DFT results

| formula | space group | case | functional | remark | result | experimental value |
|---|---|---|---|---|---|---|
| Ga₈P₅N₂Sb | R3m, No. 160 | - | PET-OMAD-S (machine-learned potential) | - | B0 84 GPa | - |
| rutile (TiO₂) | - | - | PBE | - | theoretical band gap Eg 1.9 eV | band gap 3.0 eV (rutile, bulk) |
| Mg2ZnO3 | P-3m1 | -1.6% uniaxial strain along [0001] | rigid-ion Morse (force field) | - | average volume per atom 9 Å³/atom | - |
| CdMg₂O₃ | C2/m, No. 12 | (100) in-plane biaxial strain of +1.5% | PBEsol | - | strain energy 3.512 meV atom⁻¹; average in-plane stress (tensile positive) 3.598 GPa | - |
| Pb₂Os₃La | P6/mmm, No. 191 | under 3 GPa | PBEsol | - | a-axis lattice constant 5.693 Å; lattice constant c 4.336 Å; crystallographic density Dx 15.34 g cm⁻³; average nearest-neighbour interatomic distance 2.815 Å | - |
| In3Al2Sb5 | C2 | - | TPSS | doubtful: it includes the strain energy of another functional's geometry | ΔEf -0.1 eV atom⁻¹ | - |
| W3Ag | Cmmm | at 1.5 GPa | EAM (force field) | - | average volume per atom 16 Å³/atom | - |
| Hf₃Ge₃N₈ | P6̄, No. 174 | - | r2SCAN | - | theoretical band gap Eg 2.0 eV | - |
| ordered HfGe₀.₅Si₀.₅O₄ | I4̄, No. 82 | - | PBEsol | - | CBM effective mass 1.21 m₀ | - |
| AlFe₃O₆ | R3, No. 146 | +0.8% [0001] uniaxial strain | PBE | - | average transverse strain -0.204 % | - |
| CsLaFeTaO6 | F-43m | - | PET-OMat-S (machine-learned potential) | - | average volume per atom 14 Å³/atom | - |
| SbSI | Pnma, No. 62 | (001) in-plane biaxial strain of +1% | PBE+D3(BJ) | - | average volume per atom 29 Å³/atom | unstrained SbSI (Pnma): volume 29.49 Å³/atom (diffraction) |
| Ni3Si | Pm-3m | - | revPBE | - | theoretical band gap Eg 0.0 eV | band gap 0 eV (metallic, no gap) |
| TaNbSb2 | C2 | - | PET-OMat-S+D3(BJ) (machine-learned potential) | without LO-TO splitting | highest Γ-point phonon frequency 262 1/cm | - |
| stannite SnMnCu₂S₄ | - | - | PBEsol | - | a-axis lattice constant 5.418 Å; lattice constant c 10.69 Å; crystallographic density Dx 4.542 g cm⁻³; average nearest-neighbour interatomic distance 2.306 Å | a = 5.518, c = 10.807 Å (polycrystal), density 4.32 g/cm³ (tetragonal, X-ray density) |
| Ni₂CoPtSi₂ | P3m1, No. 156 | at the lattice parameters of PtPdNi₂Si₂ | PBE | - | electronic DOS in a window of about ±0.2 eV centered on the Fermi energy 0.558 states/eV per atom | - |